Formula; Space group; System; experiment; Theory; Remark; Result
TaBe2; P6/mmm; on the lattice of Be2Zr; -; LDA; -; "density of states within about 0.2 eV of the Fermi energy 0.389 states/eV per atom; average band velocity magnitude at EF 4.919 10⁵ m/s"
TaHfF6; Fm-3m; -; -; vdW-DF3-opt2; doubtful: a missing or small moment may come from starting with too little spin, or none; lowest ω_opt(Γ) (< 0 if imaginary) 76.23 cm-1
SnGe5Se5Te; P3m1; -; -; PBEsol; without LO-TO splitting; highest optical phonon frequency at Γ 191 cm-1
Hg3ZnCa4As4; P1; -; -; PBEsol; -; "polycrystalline transverse sound velocity 1.894 km/s; elastic-constant Debye temperature TD 218.0 K"
β-divanadium nitride; -; -; formation enthalpy = -264.5 kJ/mol (298 K); N12; -; enthalpy of formation -0.95 eV per atom
4H-silicon carbide; -; -; SiC (R3m): volume = 10.36 Å³/atom (diffraction); PET-OMat-S (machine-learned potential); -; volume per atom 10.5 Å³ per atom
Li2InBr3; P-4m2; at 4 GPa; -; LDA; -; static εr 13.9
AgRbBr2; R-3m; -; -; HSE06; -; calculated minimum direct energy gap 3.660 eV
Pt5Rh; Cmmm; +3% biaxial strain in the (010) plane; -; r²SCAN; without LO-TO splitting; highest optical phonon frequency at Γ 185 cm-1
mercury telluride; F-43m; +1% biaxial strain in the (110) plane; -; PBEsol; -; "energy difference ΔE with respect to the unstrained lattice 1.347 meV/atom; avg. in-plane stress (+ = tension) 0.647 GPa"
VTaN2; P321; -; -; HSEsol+SOC; -; volume per atom 10.0 Å³ per atom
AuSb; Cmcm; -; -; HSE06; -; "density of states within about 0.2 eV of the Fermi energy 0.295 states/eV per atom; average band velocity magnitude at EF 9.996 10⁵ m/s"
SnRh2Ba; R-3m; -; -; r²SCAN; doubtful; ρ0λ along c 109.8 10⁻¹⁶ Ω m²
BaAg2HfSeS3; P1; -; -; r²SCAN; -; electron effective mass m* 0.73 m_0
AgCuSb; F-43m; -; -; LDA; -; lowest ω_opt(Γ) (< 0 if imaginary) 118.3 cm-1
Ca2Ir2AlSi; P4mm; -; -; r²SCAN; -; intrinsic resistivity at 300 K 27.9 μΩ cm